Simulation summary

crystal  symmetry  method  result  lab value
Ra7O4I6  C2/m  HSE06  computed minimum direct band gap 2.87 eV  -
Pb2InBr5  I4/mcm  DD-RSH-CAM with spin-orbit coupling  computed VBM–CBM gap 3.13 eV  -
ScAl3C3  P6_3/mmc  PBE  compression modulus 166 GPa  -
Ba2ScSbO6  Fm-3m  r2SCAN  decomposition energy per O2 released 6.61 eV per molecule; mass loss as O2 in the first decomposition step 8.9 %  -
BaRuRhSb2  P4/nmm  r2SCAN  mean atomic volume 25.0 Å³ per atom  -
Sc2NiSi2  Immm  r2SCAN  total magnetic moment per atom 0.10 μB/atom  -
Y6NiAl2  Immm  PBE  mean atomic volume 26.5 Å³ per atom  -
K2MoCl4  P4/mmm  HSE06  computed VBM–CBM gap 3.35 eV  -
GeTc2O6  P-31m  r2SCAN  total magnetic moment per atom 0.00 μB/atom  -
MnW2O7  R-3  r²SCAN+U  ΔEf -2.12 eV per atom  -
BaAg2ZrSe4  P2  r2SCAN  density ρ 5.01 g cm⁻³; E_coh 4.13 eV per atom  -
magnesium selenide (MgSe)  P4_2/mnm  r²SCAN+rVV10  density ρ 3.16 g cm⁻³; decomposition energy ΔEd (compound minus competing phases) 53 meV atom⁻¹; E_coh 3.68 eV per atom  MgSe (phase not stated): cohesive energy = 662 kJ/mol (heats of formation); MgSe (rock salt, Fm-3m): density = 4.2 g/cm³
TlOs2O6  Fd-3m  PBE  ΔEf -1.00 eV per atom  -
LiSn  P62  r2SCAN  density ρ 4.38 g cm⁻³; decomposition energy ΔEd (compound minus competing phases) 98 meV atom⁻¹; E_coh 2.65 eV per atom; DOS at the Fermi level 0.04 per eV per atom  -
FrTaCl6  P6_3mc  HSEsol  computed VBM–CBM gap 4.17 eV  -
NaRhAs  P2_1/c  PBEsol  computed VBM–CBM gap 0.00 eV  -
CuZnMnO4  Imma  r2SCAN  total magnetic moment per atom 0.29 μB/atom  -
YMgCoH6  F-43m  r2SCAN  ΔEf -0.39 eV per atom  -
NiCrO2  R-3m  r²SCAN+U  compression modulus 176 GPa  -
AlF3  Im-3  r2SCAN  ΔEf -3.87 eV per atom  AlF3 (R-3c): formation enthalpy = -1504 kJ/mol (298 K)
LiBeH3  R-3  r2SCAN  mean atomic volume 8.6 Å³ per atom  LiBeH3 (Pnma): volume = 6.30 Å³/atom (diffraction)
cubic diantimony trioxide  -  r²SCAN+D3  ΔEf -1.42 eV per atom  formation enthalpy = -708.8 kJ/mol (cubic, 298 K)
LiMnO2  C2  r2SCAN  maximum atomic magnetic moment μ_max 3.54 μB; net magnetization 1.32 T; magnitude of the spin polarization at the Fermi level 100 %; lowest energy among non-FM spin configurations, referenced to FM 7 meV per magnetic atom  LiMnO2 (Pmmn): ordered moment = 3.69 μB (for Mn, at 11 K, by neutron diffraction, on a powder)
CsNa2BO3  Pmmn  r2SCAN  ΔEf -2.13 eV per atom  -